First-principles data

Pd$_{3}$Rh$_{2}$ (R$\bar{3}$m, no. 166), (10$\bar{1}$1) surface plane, 9.4 Å thick film
functional: r²SCAN+D3(BJ)
electron work function: 4.87 eV

PbCaBa (Pnma, no. 62), substitutional In on the Pb site ($\mathrm{In_{Pb}}$), substitution level 1/8
functional: PET-OMat-S (machine-learned potential)
substitution energy E$_{sub}$: 0.83 eV

Ni$_{5}$U (F$\bar{4}$3m, no. 216)
functional: GGA-PBEsol
formation energy per atom: -0.26 eV per atom
measured: formation enthalpy -237.2 kJ/mol (295 K, solution calorimetry in liquid aluminium)

Zr3TiAs4 (P3m1), neutral As vacancy (site 2 of 4), 32-atom cell
functional: optB86b-vdW
average DOS within approximately ±0.4 eV of the Fermi level: 0.492 states/eV per atom

Cu$_{3}$Ni$_{3}$Co (R3m, no. 160), substitutional Ag on the Cu site ($\mathrm{Ag_{Cu}}$) (next to 9 Cu and 3 Ni), 8.33% Ag doping
functional: GGA-PBEsol
average DOS within approximately ±0.4 eV of the Fermi level: 1.005 states/eV per atom
spin polarization near E$_{F}$: -51.26 %
total magnetization of the cell: 12.65 Bohr magnetons
maximum site-projected spin moment: 1.641 Bohr magnetons

InCuS$_{2}$, thin film exposing the (010) face, thickness: approx. 8 Å, indexing: ordered cell, substitution: Te for outermost S
functional: HISS
ionization potential: 6.16 eV

TlCs$_{2}$As (P2$_{1}$/m, no. 11)
functional: TASK
average electron effective mass: 0.67 m₀

ZnHgS$_{2}$ (Pmc2$_{1}$, no. 26), (010) surface plane, 13.8 Å thick film
functional: r²SCAN
electron affinity (EA): 4.55 eV

Ag$_{5}$Hf (P4/mmm, no. 123)
functional: GGA-PBEsol
bulk modulus: 119 GPa

orthorhombic Ba2SiO4 (Pnma), Ge substituting for Si, 1 in 4
functional: r²SCAN-L
remark: doubtful: it includes the strain energy of another functional's geometry
substitution energy E$_{sub}$: 3.71 eV

V$_{3}$Mn$_{3}$Si$_{2}$ (Pn$\bar{3}$m, no. 224)
functional: WC
remark: doubtful: it includes the strain energy of another functional's geometry
formation energy per atom: -0.27 eV per atom

PdK$_{2}$Te$_{2}$ (Cmc2$_{1}$, no. 36)
functional: SCAN+rVV10
remark: doubtful: it includes the strain energy of another functional's geometry
formation energy per atom: -0.90 eV per atom

Zn$_{3}$Au$_{2}$PdZr$_{3}$ (P$\bar{6}$2m, no. 189), (10$\bar{1}$0) surface plane, 12.9 Å thick film
functional: r²SCAN
electron work function: 4.14 eV

Mo$_{2}$Ti (P$\bar{3}$m1, no. 164), (0001) surface plane, 8.3 Å thick film
functional: r²SCAN
average DOS within approximately ±0.2 eV of the Fermi level: 1.018 states/eV per atom

Zr2N2O (C2/m)
functional: r²SCAN
lattice parameter a: 13.69 Å
b-axis lattice constant: 3.298 Å
length of lattice vector c: 8.237 Å
calculated density: 6.170 g/cc
average nearest-neighbor distance ⟨d$_{NN}$⟩: 2.142 Å
∠(a, c) of the conventional cell: 100.4 deg

Mo2PtC (P-3m1), (10-10) surface, 7.5 Å film
functional: HSE12s
remark: doubtful: it includes the strain energy of another functional's geometry
surface energy: 2.25 J/m2

CrTa$_{2}$S$_{6}$ (C2/m, no. 12)
functional: HSE06+D3(BJ)
average DOS within approximately ±0.2 eV of the Fermi level: 0.213 states/eV per atom
spin polarization near E$_{F}$: -45.25 %
maximum site-projected spin moment: 2.814 Bohr magnetons

NiPd$_{3}$Ge$_{4}$ (Pm, no. 6), substitutional Sn on the Ge site ($\mathrm{Sn_{Ge}}$) (next to 2 Ge, 2 Ni and 4 Pd), substitution level 1/16
functional: AM05
remark: doubtful: it includes the strain energy of another functional's geometry
substitution energy E$_{sub}$: 0.14 eV

stannite ZnCu$_{2}$GeSe$_{4}$, substitutional In on the Zn site ($\mathrm{In_{Zn}}$), substitution level 1/4
functional: r²SCAN
lattice parameter a: 5.648 Å
length of lattice vector c: 11.20 Å
mean distance between the dopant and its 4 nearest neighbours: 2.621 Å
relative change in volume per atom: 2.620 %

SrMnTeO6 (P312), (11-20) surface, 10.2 Å film
functional: HSE12
remark: doubtful: it includes the strain energy of another functional's geometry
surface energy: 1.27 J/m2

V6RhGa (Pm-3), Fe substituting for Rh, 1 in 4
functional: HSE
average DOS within approximately ±0.4 eV of the Fermi level: 0.664 states/eV per atom

Ga$_{2}$SrSi$_{2}$ (P$\bar{3}$m1, no. 164), (11$\bar{2}$0) surface plane, 6.3 Å thick film
functional: GGA-PBEsol
average DOS within approximately ±0.2 eV of the Fermi level: 0.301 states/eV per atom

Cu$_{2}$Ni$_{3}$Ru$_{2}$ (R$\bar{3}$m, no. 166), (11$\bar{2}$0) surface plane, 3.9 Å thick film
functional: GGA-PBEsol
electron work function: 4.44 eV

Y$_{3}$Mg$_{2}$Ca (P4/mmm, no. 123), (110) surface plane, 7.9 Å thick film
functional: r²SCAN
surface energy: 0.88 J/m2